DFT results

| crystal | space group | case | theory | remark | result | lab value |
|---|---|---|---|---|---|---|
| Bi3TaO7 | C2221 | Mo substituting for Ta, 1 in 4 | DFT-HSE06 | doubtful: it includes the strain energy of another functional's geometry | substitution energy 3.9 eV | - |
| Mg1 Mo1 O6 Te1 | P21212, orthorhombic | - | DFT-HSE06 | - | calculated E_g 4.2 eV | - |
| GaBP2 | Pm | neutral Ga-on-B antisite (site 1 of 3), 24-atom cell, from the pure elements | PET-OMat-S (machine-learned potential) | - | energy of formation -0.6 eV | - |
| Ni2Pt2Al3Si5 | Fmm2 | - | DFT-r2SCAN | - | average distance between Si and its 10 nearest neighbours 2.656 Å | - |
| Al1 Mg3 Zn8 | Cm, monoclinic | neutral Al_Mg (next to 1 Al, 3 Mg and 12 Zn), 36-atom cell, from the pure elements | r2SCAN+D3(BJ) | - | energy of formation 0.8 eV | - |
| sillimanite (Al2SiO5) | - | Te_Al (4-fold site), 1 in 16 | DFT-HSE06 | - | calculated widest band gap in the vicinity of the Fermi level 2.614 eV; calculated electronic gap between occupied and empty levels 2.033 eV; net spin magnetic moment per cell 1 Bohr magnetons; largest atomic spin magnetic moment 0.170 Bohr magnetons | undoped Al2SiO5 (Pnma): band gap = 9.1 eV (single crystal, XPS valence edge plus core-level electron energy loss onset) |
| Co4 Cu1 Ti5 | P4/mmm, tetragonal | - | PET-OMat-S (machine-learned potential) | - | compression modulus 146 GPa | - |
| Hg1 In4 P4 S1(11-20) surface | R3m, rhombohedral | 6.2 Å film | N12-SX | - | calculated direct gap E_g,dir 1.723 eV | - |
| Ir2 V1(101) surface | I41/amd, tetragonal | 3.7 Å film | vdW-DF2 | - | electron work function 5.0 eV | - |
| Ca3 Co2 O6 | R-3c, rhombohedral | - | SCAN+rVV10 | doubtful | calculated widest band gap in the vicinity of the Fermi level 1.684 eV | Ca3 Co2 O6 (R-3c): band gap = 1.35 eV (film, UV-visible absorption) |
| As1 Bi1 Sr2 Zn1 | Cmc21, orthorhombic | neutral Vac_Sr (10-fold site), 30-atom cell | DFT-HSE06 | - | calculated widest band gap in the vicinity of the Fermi level 0.628 eV; calculated electronic gap between occupied and empty levels 0.000 eV | - |
| Cu3VSSe3 | R3m | - | SCAN | - | electron band mass 1.62 mₑ | - |